Simulation summary

Formula; Space group; System; Functional; Remark; Computed band gap [eV]; observed
fluorite O2Th; -; -1.5% strain applied along the [111] axis; HSE06 hybrid DFT; -; 6.2; unstrained O2Th (Fm-3m): band gap 5.75 eV
cubic CsRbTeZn; No. 216; -; PBEsol+D3(BJ); -; 1.7; -
monoclinic InNaSTe; No. 9; -; DFT (PBEsol); -; 1.5; -
monoclinic AsGa2In2P2Sb; No. 3; under 1 GPa pressure; HLE16; -; 0.5; -
trirutile MgO6Ta2; -; -1.6% strain applied along the [110] axis; HSE06 hybrid DFT; -; 4.5; unstrained MgO6Ta2 (P42/mnm): band gap 4.28 eV (absorption edge in optical transmission)
K3VO4; I-42m; -; TASK; -; 4.8; -
AgGaSe2O8; C2/m; -3% biaxial strain in the (001) plane; r2SCAN meta-GGA; doubtful: two programs disagree under PBEsol; 2.1; -
monoclinic At6H3LaSc2; No. 8; -; HSE06+D3(BJ); -; 2.6; -
h-MgO; -; (11-20)-plane biaxial strain: -0.75%; TPSSh; -; 4.4; unstrained MgO (rock-salt, Fm-3m): band gap 7.8 eV (approximate)
rhombohedral GeNiO6Y2; No. 148; -; QSGW; -; 7.2; -
rhombohedral AsBi3Se6; No. 160; (0001)-plane biaxial strain: +1%; HISS; -; 0.6; -
Cd2Fe3Si; R-3m; +2.4% biaxial strain in the (0001) plane, other dimensions held; WC; -; 0.0; -
monoclinic HfSSe5Zr2; No. 8; -; MS1; -; 0.8; -
rhombohedral AlAuS2; No. 166; (0001)-plane biaxial strain: +1%; r2SCAN meta-GGA; -; 2.0; -
tetragonal Ge2HfO8Zr; No. 119; +3% equibiaxial strain in (100), other strain components zero; ωB97X; -; 10.9; -
hexagonal MoP; No. 187; shear strain of +2.4% between the [11-20] and [0001] directions; GW (G0W0 from PBEsol); -; 0.0; unstrained MoP (P-6m2): band gap 0 eV (a metal, no gap)
Cd3Hg3Se5Te; P3m1; -1.5% biaxial strain in the (10-10) plane; HISS; -; 0.3; -
Mg2Pb2SnS5; R3m; at 3 GPa; HSE06 hybrid DFT; -; 0.6; -
Ru3Zn; Pmmm; -; HISS; -; 0.0; -
ilmenite-type MnO3Sn; No. 148; -; PBEsol+DMFT; not the ground state; 2.9; -
cubic Cd6HfO8; No. 225; -; HISS; -; 2.5; -
WIn2PO8; Cmmm; -; DFT (PBEsol); -; 0.0; -
tetragonal CGe3Si2; No. 119; (001)-plane biaxial strain: +0.5%; LAK; doubtful: the gap is so narrow that the bands may be crossed or inverted; 0.1; -
triclinic Mo3S4Se2Te2Zr; No. 1; -; MS0; -; 0.0; -
cubic LiLuNiSn; No. 216; +2% equibiaxial strain in (001), other strain components zero; HSE06 hybrid DFT; -; 0.4; -
tetragonal CoNNi2Ti; No. 123; cell parameters taken from CoPtNi2N; PBEsol+SOC; doubtful; 0.0; -
hexagonal AuTaZn4; No. 191; -; DFT (PBEsol); -; 0.0; -
LaAlSe2; Pmn21; -; RS-DDH+SOC; -; 1.4; -
Ag4TeS7; P1; +3.6% biaxial strain in the (001) plane; r2SCAN meta-GGA; -; 1.6; -
tetragonal AuC2K; No. 123; -; HSE06 hybrid DFT; -; 2.9; -
K3AuO; Pm-3m; -; r2SCAN meta-GGA; -; 0.7; -
monoclinic SSe3TeZn5; No. 8; -; GW (G0W0 from HSE06); -; 2.6; -